First-principles data

Na7O6Ta (R3) / r²SCAN / mean atomic volume 12.9 Å³/atom
BrCl5Cs3Lu (P1) / GGA-PBEsol / mean atomic volume 37.5 Å³/atom
F6FrOs (R-3m) / r²SCAN / mean atomic volume 19.6 Å³/atom
Hg2Mg2STe3 (Pmm2) / r²SCAN-L / mean atomic volume 31.9 Å³/atom
AlCdCuS3 (Cm), (001) biaxial strain, ε = -2% / MACE-MPA-0 (machine-learned potential) / mean atomic volume 20.7 Å³/atom
S6SnTaTi (P3m1) / r²SCAN+D3(BJ) / mean atomic volume 20.5 Å³/atom
Sn3Si7 (I-4m2), at 1.5 GPa / HISS / mean atomic volume 23.2 Å³/atom
Ag2MgS4Sn (P-42m), (001) biaxial strain, ε = -2% / rVV10 / mean atomic volume 24.2 Å³/atom
indium (Cmcm) / optB88-vdW / mean atomic volume 27.8 Å³/atom [measured: In (I4/mmm): volume = 25.49 Å³/atom (diffraction)]
AlInN4Y2 (P3m1) / DFT-LDA / mean atomic volume 14.9 Å³/atom
3R-MoSSe, (0001) biaxial strain, ε = -1.5% / PET-OMat-S+D3(BJ) (machine-learned potential) / mean atomic volume 18.1 Å³/atom
SrCaCdAsSb (Cmc21), -2% uniaxial strain along [100] / r²SCAN / mean atomic volume 29.4 Å³/atom
H2TeTi (R-3m) / optB88-vdW / mean atomic volume 13.1 Å³/atom
1T-TaSe2 (P-3m1), -1.6% uniaxial strain along [11-20] / rVV10 / mean atomic volume 22.5 Å³/atom [measured: unstrained TaSe2 (P63/mmc): volume = 21.58 Å³/atom (diffraction)]
F6PbRb2Zn (Fm-3m), under 5 GPa pressure / r²SCAN+rVV10 / mean atomic volume 16.0 Å³/atom
PtAg3 (Pm-3m), at 8 GPa / GGA-PBEsol / mean atomic volume 15.4 Å³/atom
Al5As4Sb (Imm2) / r²SCAN / mean atomic volume 24.1 Å³/atom
Ag3Si (P6_3/mmc) / MACE-MPA-0 (machine-learned potential) / mean atomic volume 17.0 Å³/atom
In4Al2AsPSb4 (C2) / B3LYP / mean atomic volume 31.5 Å³/atom
SrGdZn2Ga2 (P-3m1) / GGA-PBEsol / mean atomic volume 21.9 Å³/atom
Ca2PdPt (Fm-3m) / PET-OMat-S (machine-learned potential) / mean atomic volume 21.7 Å³/atom
NbNi2Si3 (P-4m2) / vdW-DF3-opt2 / mean atomic volume 14.3 Å³/atom
CdI2-type SiS2 (P-3m1), +0.5% uniaxial strain along [11-20] / rev-vdW-DF2 / mean atomic volume 18.2 Å³/atom [measured: unstrained SiS2 (I-42d): volume = 21.34 Å³/atom (diffraction)]
BrCa4IN2 (R-3m) / BEEF-vdW / mean atomic volume 22.4 Å³/atom